| Crystal | Symmetry | System | Functional | Remark | Result | measured |
|---|---|---|---|---|---|---|
| plutonium trichloride | P63/m | ε_biax = +3% in the (0001) plane | BLYP+U | doubtful | DOS near EF (about ±0.2 eV) 1.139 states/eV per atom; degree of spin polarisation around EF 100 % | - |
| LaPtBiO6 | P312 | - | DFT (r2SCAN) | doubtful | orientationally averaged effective hole mass (harmonic average) 2.015 m0 | - |
| PdNi2Al3 | P4/mmm | - | DFT (r2SCAN) | - | DOS near EF (about ±0.2 eV) 0.374 states/eV per atom; polarization-averaged intraband plasma energy 6.992 eV; unscreened plasma energy in the basal plane 7.213 eV; c-axis unscreened plasma energy 6.528 eV; direction-averaged ρλ 8.295 10⁻¹⁶ Ω m²; ρ0λ within the basal plane 7.666 10⁻¹⁶ Ω m² | - |
| HfZrZn2 | P4/mmm | - | hybrid DFT (HSE06) | - | E_form -0.25 eV per atom | - |
| NbRuIrCo | Pmmm | +1.6% biaxial strain in the (001) plane, other dimensions held | DFT (r2SCAN) | - | lowest optical-branch frequency at the BZ center (negative for an imaginary mode) 131.4 1/cm | - |
| CdHg3Se4 | I-42m | - | hybrid DFT (HSE06) | - | calculated bandgap energy 0.21 eV | - |
| ScGe2GaSeS4 | Cm | - | DFT (r2SCAN) | - | lowest optical-branch frequency at the BZ center (negative for an imaginary mode) -127.2 1/cm | - |
| beryllium selenide | P4/nmm | - | PBEsol+D3 | - | calculated minimum direct energy gap 2.359 eV | BeSe (zincblende, F-43m): smallest direct gap = 5.5 eV (direct gap at zone centre) |
| Ca3PIBr2 | P4/mmm | - | hybrid DFT (HSE06) | - | mean atomic volume 30.7 A^3/atom | - |
| YSc2In3S6 | C2/m | - | DFT (LDA) | - | orientationally averaged effective hole mass (harmonic average) 0.278 m0 | - |
| Li2TlGaS4 | I-4 | same cell size and shape as Li2TlGaSe4 | hybrid DFT (HSE06) | - | calculated bandgap energy 2.46 eV | - |
| Ga2AlPTe3 | Cm | - | DFT (r2SCAN) | - | calculated bandgap energy 0.42 eV | - |
| TiAl7 | P2/m | - | DFT (r2SCAN) | - | mean atomic volume 16.0 A^3/atom | - |
| ZrPt5 | Cmmm | - | DFT (LDA) | - | DOS near EF (about ±0.2 eV) 0.758 states/eV per atom | - |
| BaAl2SiSe6 | P1 | ε_biax = +1.2% in the (010) plane | DFT (PBEsol) | - | elastic strain energy 1.285 meV/atom; half-trace of the in-plane stress tensor (compression negative) 0.648 GPa | - |
| CaMgBiI | R-3m | - | DFT (LDA) | without LO-TO splitting | maximum zone-center phonon frequency (no LO-TO splitting) 250 1/cm | - |
| In2Al2PAs3 | P3m1 | - | CAM-B3LYP | - | mean atomic volume 24.9 A^3/atom | - |
| CaPtWO6 | P312 | - | HISS | - | calculated bandgap energy 4.36 eV | - |
| cupric oxide | P42/mmc | under uniaxial strain of +2.4% in the [001] direction | DFT (LDA) | - | DOS near EF (about ±0.2 eV) 0.561 states/eV per atom; mean magnitude of the group velocity on the Fermi surface 3.010 10⁵ m/s; elastic strain energy 4.558 meV/atom; uniaxial stress (+ tensile, − compressive) 5.935 GPa | - |
| zinc molybdate | I41/a | - | DFT (PBEsol) | without LO-TO splitting | maximum zone-center phonon frequency (no LO-TO splitting) 849 1/cm | ZnMoO4 (P2/c): highest zone-centre phonon = 878 cm⁻¹ (powder, FT-Raman) |
| Pd2P4SO11 | P2 | - | DFT (PBEsol) | - | average high-frequency dielectric constant 3.557; n∞ (orientational average) 1.886 | - |
| TiPt2Se4Te2 | P-3m1 | - | rVV10 | - | mean atomic volume 24.0 A^3/atom | - |
| Ba2Ca2SiGeSe8 | Pm | same cell size and shape as Ba2Ca2SiGeS8 | DD-RSH-CAM | - | calculated minimum direct energy gap 3.180 eV | - |
| vanadium phosphide | P-6m2 | - | PET-OMAD-S (machine-learned potential) | - | mean atomic volume 12.9 A^3/atom | VP (P63/mmc): volume = 13.62 Å³/atom (diffraction) |
| CdMg3S2Te2 | Pm | - | DFT (r2SCAN) | - | lowest optical-branch frequency at the BZ center (negative for an imaginary mode) 43.63 1/cm; average high-frequency dielectric constant 4.901; n∞ (orientational average) 2.214 | - |
| B5P3AsSb | R3m | - | GFN1-xTB (tight binding) | - | S-wave velocity of the polycrystalline material 5.208 km s⁻¹; elastic Debye temperature θD 726.2 K | - |
| Ag2BiAsO6 | C2 | under uniaxial strain of +1.2% in the [100] direction | DFT (r2SCAN) | without LO-TO splitting | maximum zone-center phonon frequency (no LO-TO splitting) 638 1/cm | - |
| MgNiGa | I4mm | - | optB88-vdW | - | calculated bandgap energy 0.00 eV | - |
| Ga4AlP3As2 | R3m | -1.5% biaxial strain in the (10-10) plane | hybrid DFT (HSE06) | - | calculated bandgap energy 1.88 eV | - |
| ScRhAu2 | P4/mmm | under uniaxial strain of -3% in the [110] direction | DFT (PBEsol) | doubtful | elastic strain energy 9.080 meV/atom | - |
| AgCuIn2S4 | I-4 | - | PET-OMAD-S (machine-learned potential) | - | E_form -0.47 eV per atom | - |
| ScInO3 | R-3 | - | DFT (PBEsol) | doubtful | orientationally averaged effective hole mass (harmonic average) 1.774 m0 | - |